DFT results

LDA gives tetradymite-type Bi2Te2Se [R-3m] (+5.4% shear strain between [11-20] and [1-100]) an energy relative to the unstrained cell of 8.576 meV/atom and a shear stress of 1.645 GPa.
r2SCAN predicts that Cu2GaAsSe4 [I-42m] has a volume of 23.1 Å³/atom.
HSE06 predicts that Sc3Ir2Ga [P4/mmm] (remark: without LO-TO splitting) has a highest zone-center phonon of 327 cm-1.
PBEsol gives orthorhombic ZnAs (at a pressure of 12 GPa) a volume of 16.8 Å³/atom. Measurements on ZnAs (Pbca) at ambient pressure find a volume of 19.46 Å³/atom (100 K, diffraction).
optB88-vdW predicts that AlBP2 [R3m] (at a pressure of 4.5 GPa) has a volume of 15.9 Å³/atom.
PBEsol predicts that chalcopyrite ZnSnP2 [I-42d] (+1% biaxial strain in the (001) plane) has a calculated smallest direct gap of 0.714 eV. In experiments on unstrained ZnSnP2 (chalcopyrite, I-42d), the band gap is 1.6 eV (direct, approximate value).
LDA (VWN) gives L10 MnNi [P4/mmm] a magnetic moment of 0.00 μB/atom.
r2SCAN gives chalcopyrite AgInTe2 a lattice constant a of 6.519 Å, a lattice constant c of 12.84 Å, a density of 5.819 g/cm³, a mean distance to the nearest neighbour of 2.803 Å and a mean distance from Te to its 4 nearest neighbours of 2.808 Å. Experimentally, it has a = 6.43, c = 12.64 Å (chalcopyrite, polycrystal, X-ray powder diffraction) and a density of 6.08 g/cm³ (chalcopyrite).